ZnCN2 (zinc cyanamide) (P4_2/mmc) by DFT (r2SCAN) → net magnetic moment μ 0.0 μB per atom
KNi2P4 (I4/mmm) by DFT (PBEsol) → volume 17 Å³/atom
LaSiTe3 (P2_1/c) by r2SCAN+rVV10 → E_f -1.0 eV atom⁻¹
LiAl3 (P6_3/mmc) by DFT (PBEsol) → E_f -0.1 eV atom⁻¹
NaSr6Ni8Ir2Zn3Si2 (P-3m1) by r2SCAN+rVV10 → modulus of rigidity 20 GPa, Young's modulus 53 GPa
TaRu8Rh19 (P3m1) by DFT (r2SCAN) → net magnetic moment μ 0.0 μB per atom
Rh2Bi (Fm-3m) by DFT (r2SCAN) → net magnetic moment μ 0.0 μB per atom
Pd2Te3S (P63/mmc), no spin by r2SCAN+rVV10 → volume 23 Å³/atom
In2SbP (I-42d) by HSE06+D3 → calculated smallest direct gap 0.99 eV, calculated Eg^SOC 0.86 eV, volumetric mass density 5.53 g/cm³, ΔE vs. competing phases 22 meV per atom
MgZnO2 (I4_1/amd) by hybrid DFT (HSE06) → net magnetic moment μ 0.0 μB per atom
Mn3TiN4 (Pm-3m) by DFT (r2SCAN) → volumetric mass density 6.01 g/cm³, ΔE vs. competing phases 4 meV per atom, cohesive energy per atom 5.11 eV atom⁻¹, electronic density of states at the Fermi level N(EF) 0.33 per eV per atom
Ca2PbSnSi2O10 (P-1) by DFT (r2SCAN) → modulus of rigidity 62 GPa, Young's modulus 159 GPa
(010) Sr5NiCu4 surface (Cmcm), spin polarization neglected by DFT (r2SCAN) → specific surface energy 0.3 J m-2
OsBeSi (C2/c) by a learned potential, on a structure that the potential relaxed and DFT didn't → V_MLIP (MLIP-relaxed geometry, not DFT-relaxed) 11.32 Å³/atom, ΔEf with both energy and relaxation from an ML potential instead of DFT -0.421 eV atom⁻¹, ML-potential decomposition energy (negative if stable, structure relaxed by the potential and not by DFT) 60 meV per atom
Pb2BeSi2O7 (C2/c) by DFT (r2SCAN) → volume 13 Å³/atom
(001) CuNbO3 surface (C2/m), on: cation by DFT (r2SCAN) (remark: with the H2O split) → energy of adsorption of H2O at a metal or metalloid ion site -1.35 eV, CO adsorption energy minus H2O adsorption energy on a metal/metalloid cation -0.15 eV
(102) η′-Cu6Sn5 surface by RPBE → specific surface energy 0.6 J m-2
Ca4Ga6O12(O2) (R3m), (01-12)-oriented surface by DFT (r2SCAN) (remark: may be polar) → specific surface energy 1.4 J m-2
(001) Sm5Ag2Sb surface (I4/mcm) by r2SCAN+rVV10 → specific surface energy 1.1 J m-2
CoSiTe (Pbca) by r2SCAN+rVV10 → E_f -0.2 eV atom⁻¹
GdScAl2O6 (Pmc2_1), interstitial H atom by DFT (r2SCAN) → binding energy of a single interstitial H atom -3.33 eV, partial atomic volume of a single added H atom 5.3 Å³, M_tot(host cell + one H atom) − M_tot(host cell) 1 μB
Mn3Co12Ir17B (P3m1) by DFT (r2SCAN) → E_f 0.0 eV atom⁻¹
Ti3V5Co8Cu3Si8 (Pmm2), (011) surface, no spin by DFT (r2SCAN) (remark: may be polar) → specific surface energy 2.5 J m-2
La2RuAl3 (P63/mmc) by DFT (r2SCAN) → modulus of rigidity 48 GPa, Young's modulus 120 GPa
rocksalt calcium sulfide (Fm-3m) by DFT (r2SCAN) → volume 23 Å³/atom [lab value: volume 23.03 Å³/atom (diffraction)]
(100) Ba6Lu2Al4O15 surface (P2/c) by DFT (r2SCAN) (remark: perhaps lowered by a distortion) → specific surface energy 1.0 J m-2
Ni6SnSb (Pmmn) by DFT (r2SCAN) → volumetric mass density 9.81 g/cm³, ΔE vs. competing phases 22 meV per atom, cohesive energy per atom 4.32 eV atom⁻¹, electronic density of states at the Fermi level N(EF) 0.57 per eV per atom
majindeite (Mg2Mo3O8) by hybrid DFT (HSE06) → calculated energy band gap 3.0 eV
Ni3Pt3GeSi2 (P-62m) by DFT (r2SCAN) → volume 13 Å³/atom
Mo2N3 (P-3m1) by r2SCAN+rVV10 → E_f -0.4 eV atom⁻¹
Sr15PdTi16O48 (I4mm) by hybrid DFT (HSE06) → volume 12 Å³/atom
ZnUO4 (zinc uranate) (Pbcn), (111)-oriented surface by DFT (r2SCAN) → specific surface energy 0.8 J m-2